First-principles data

r2SCAN+rVV10 run on C12H28N6NiO6 [P-1] finished: bulk modulus = 17 GPa
r2SCAN meta-GGA run on CaIrZn11 [C2/m] finished: bulk modulus = 95 GPa
r2SCAN meta-GGA run on FeCuSb2 [P-3m1, no. 164] finished: bulk modulus = 83 GPa
r2SCAN meta-GGA run on Np2C3 [I-43d, no. 220] finished: bulk modulus = 115 GPa
r2SCAN meta-GGA run on FeB4 [P63/mmc] finished: bulk modulus = 249 GPa [observed: FeB4 (orthorhombic Pnnm): bulk modulus = 252 GPa (300 K, single crystal X-ray diffraction in diamond anvil cell)]
r2SCAN meta-GGA run on benitoite-type BaSi4O9 finished: bulk modulus = 147 GPa
r2SCAN+rVV10 run on C6H22N4O16P4Zn4 [P-1, no. 2] finished: bulk modulus = 47 GPa
r2SCAN meta-GGA run on Ca2ScTaO6 [P21/m, no. 11] finished: bulk modulus = 166 GPa
r2SCAN meta-GGA run on ordered Zr2Ga2.5Al0.5 [P4/m, no. 83] finished: bulk modulus = 104 GPa
r2SCAN meta-GGA run on ZnBe2Se3 [Cc, no. 9] finished: bulk modulus = 74 GPa
r2SCAN meta-GGA run on Y5Pt2In4 [Pbam] finished: bulk modulus = 76 GPa
r2SCAN meta-GGA run on Ca2La3Sn3 [P63/mcm, no. 193] finished: bulk modulus = 45 GPa